Q: What does PBEsol give for Ti<sub>4</sub>Co<sub>5</sub>Ag [P4/mmm]?
A: The atomic volume is 12.7 Å³ per atom.

Task: estimate the PET-OMAD-S (machine-learned potential) result for HfZr<sub>2</sub>ZnP [Cmc2<sub>1</sub>].
Answer: atomic volume 19.2 Å³ per atom

Task: estimate the PET-OMat-S (machine-learned potential) result for Sc<sub>5</sub>AsTe<sub>5</sub> [C2/m].
Answer: atomic volume 26.5 Å³ per atom

Q: What does PBEsol give for BaSrNiBiO<sub>6</sub> [I-4m2]?
A: The atomic volume is 13.1 Å³ per atom.

Q: What does PBEsol+D3(BJ) give for AsP<sub>2</sub>S<sub>6</sub> [P-31m]?
A: The atomic volume is 17.3 Å³ per atom.

Q: What does MACE-MPA-0 (machine-learned potential) give for Hf<sub>3</sub>Au<sub>5</sub> [P4/mmm]?
A: The atomic volume is 18.8 Å³ per atom.

Task: estimate the HSE06+D3 result for InGaTe5 [Cmc21].
Answer: atomic volume 34.1 Å³ per atom

In experiments on Fe3Pt (Pm-3m), the volume is 12.97 Å³/atom (diffraction).
Q: What does r2SCAN give for Fe3Pt [I4/mmm]?
A: The atomic volume is 13.1 Å³ per atom.